{"formula": "cubic cesium hexachlorogermanate", "sg": "#225", "xc": "DFT (PBEsol)", "mean atomic volume [A^3/atom]": 30, "observed": "volume = 29.56 Å³/atom (diffraction)"}
{"formula": "rock-salt SrO", "sg": "Fm-3m", "xc": "DFT (LDA)", "mean atomic volume [A^3/atom]": 16, "observed": "volume = 17.19 Å³/atom (298 K, diffraction)"}
{"formula": "padmaite (PdBiSe)", "xc": "DFT (LDA)", "mean atomic volume [A^3/atom]": 22}
{"formula": "trigonal CaAlSiH", "sg": "#156", "xc": "DFT (PBE)", "mean atomic volume [A^3/atom]": 17}
{"formula": "rock salt lanthanum monoselenide", "xc": "DFT (PBEsol)", "mean atomic volume [A^3/atom]": 27, "observed": "volume = 27.82 Å³/atom (diffraction)"}
{"formula": "tetragonal YGaN2", "sg": "#115", "xc": "DFT (r2SCAN)", "mean atomic volume [A^3/atom]": 15}
{"formula": "tetragonal platinum monosulfide", "sg": "#131", "case": "biaxial ε∥ = -3%, (001) plane", "xc": "GFN1-xTB (tight binding)", "remark": "doubtful: it relaxed to a cell whose proportions differ from the given one's by over 8%", "mean atomic volume [A^3/atom]": 18, "observed": "unstrained PtS (P42/mmc): volume = 18.36 Å³/atom (diffraction)"}
{"formula": "tetragonal HfZr2N3", "sg": "#139", "xc": "PET-OMAD-S (machine-learned potential)", "mean atomic volume [A^3/atom]": 12}
{"formula": "vacancy-ordered double perovskite cesium hexaiodotellurate", "case": "biaxial ε∥ = +2.4%, (001) plane", "xc": "DFT (PBEsol)", "mean atomic volume [A^3/atom]": 44}
{"formula": "tetragonal TlMgBi", "sg": "#129", "xc": "DFT (r2SCAN)", "mean atomic volume [A^3/atom]": 31}
{"formula": "tetragonal ScAl2N3", "sg": "#119", "case": "ε_[110] = -0.5%, uniaxial", "xc": "DFT (PBEsol)", "mean atomic volume [A^3/atom]": 12}
{"formula": "RbICl2", "sg": "R-3m", "xc": "PET-OMat-S (machine-learned potential)", "mean atomic volume [A^3/atom]": 36}
{"formula": "B2 WMo", "sg": "Pm-3m", "xc": "DFT (PBE)", "mean atomic volume [A^3/atom]": 16}
{"formula": "zinc blende cadmium telluride", "xc": "DFT (PBEsol)", "mean atomic volume [A^3/atom]": 34, "observed": "volume = 34.01 Å³/atom (diffraction)"}
{"formula": "cubic cadmium(II) fluoride", "case": "biaxial ε∥ = +0.8%, (001) plane", "xc": "MS2", "mean atomic volume [A^3/atom]": 13, "observed": "unstrained CdF2 (Fm-3m): volume = 13.03 Å³/atom (diffraction)"}
{"formula": "tetragonal CdZnO2", "sg": "#141", "xc": "DFT (PBEsol)", "mean atomic volume [A^3/atom]": 11}